Zr-Cu-Be compound ZrCu2Be3 (P6/mmm, no. 191) by r2SCAN meta-GGA -> average volume per atom 11.7 Å3/atom
lanthanum platinum oxide LaPt2O4 (I41/a, no. 88) by DFT (PBEsol) -> average volume per atom 12.9 Å3/atom
Ti-Fe-Ru-Al compound TiFeRu4Al2 (I41/amd, no. 141) by r2SCAN meta-GGA -> average volume per atom 13.4 Å3/atom
K2MnPF (P4/nmm) by r2SCAN meta-GGA -> average volume per atom 22.0 Å3/atom
nickel aluminum fluoride NiAlF6 (P21/c, no. 14) by r²SCAN+U -> average volume per atom 10.6 Å3/atom
MgTe (Pnnm) by r²SCAN+rVV10 -> average volume per atom 33.8 Å3/atom; vs measured: MgTe (P63mc): volume = 32.42 Å³/atom (diffraction)
Pr2(CN2)3 (C2/m) by r2SCAN meta-GGA -> average volume per atom 14.5 Å3/atom
palladium chloride PdCl2 (C2/m, no. 12) by optB86b-vdW -> average volume per atom 23.2 Å3/atom; vs measured: PdCl2 (Pnnm): volume = 23.33 Å³/atom (diffraction)
CuFeCl6 (R3) by r²SCAN+U -> average volume per atom 23.9 Å3/atom
NiTeSe (P213, no. 198) by r2SCAN meta-GGA -> average volume per atom 19.4 Å3/atom
strontium gallium arsenide SrGa4As4 (P-3m1, no. 164) by DFT (PBE) -> average volume per atom 24.6 Å3/atom
MgVReO7 (R3) by r2SCAN meta-GGA -> average volume per atom 18.3 Å3/atom
K2S2O6 (P-3m1, no. 164) by DFT (PBE) -> average volume per atom 17.2 Å3/atom; vs measured: K2S2O6 (P321): volume = 17.40 Å³/atom (diffraction)
IrSi3P3 (Cmc21) by r2SCAN meta-GGA -> average volume per atom 16.8 Å3/atom
Sr-Cu-Sn compound SrCu4Sn2 (I4/mcm, no. 140) by r2SCAN meta-GGA -> average volume per atom 18.5 Å3/atom
iron beryllium silicide Fe4BeSi5 (C2/m, no. 12) by r2SCAN meta-GGA -> average volume per atom 10.1 Å3/atom